DFT results

BEEF-vdW, on RPBE's structures predicts that the (001) surface of ZrMnFe (Amm2, orthorhombic) has an E_ads(O) from BEEF-vdW of -2.89 eV. r²SCAN+rVV10 predicts that the (121) surface of Co4Pt (I4/m) has a surface energy σ of 2.35 J/m². DFT (r2SCAN) predicts that the (101) surface of Ag2NiF4 (Pbam, orthorhombic) has a surface energy σ of 0.57 J/m². DFT (r2SCAN) gives Mn5Ga2Si (I4/mmm, tetragonal) a volume per atom of 12.8 A^3/atom. DD-r²SCANH with spin-orbit coupling gives KCu2VSe4 (Ama2, orthorhombic) a smallest vertical gap relative to the band gap E_g, both from DD-r2SCANH of 0.05 eV. DFT (r2SCAN) predicts that a dilute Rh dopant in Fe3Co7 (C2/m, monoclinic) has a dilute heat of solution of Rh of -0.04 eV, an E_sol(Rh) at the solubility limit of 0.03 eV and a change in supercell volume due to one Rh atom of 3.1 Å^3. DFT (r2SCAN) gives the (201) surface of BaLaGa3O7 (Cmm2) (remark: may be polar) a surface energy σ of 1.15 J/m². hybrid DFT (HSE06) predicts that Ba4BiAsO (I4mm) has a theoretical energy band gap of 1.12 eV. r²SCAN+rVV10 predicts that Li2CdGeO4 (Pmn21) has a volume per atom of 11.5 A^3/atom. Experiment gives it a volume of 11.65 Å³/atom (diffraction). r²SCAN+rVV10 predicts that indium(II) selenide (InSe) (P-3m1, trigonal) has a density of 5.46 g/cm3, a signed distance to the hull of all other phases (positive above) of -37 meV/atom and a cohesive energy E_c of 3.31 eV atom⁻¹. In experiments on InSe (phase not stated), the density is 5.55 g/cm³. DFT (r2SCAN) gives Y3Cu2Al7 (R-3m, rhombohedral) a B_0 of 95 GPa. hybrid DFT (HSE06) gives dilithium oxalate (Li2C2O4) (P2_1/c, monoclinic) a theoretical lowest direct bandgap of 5.21 eV.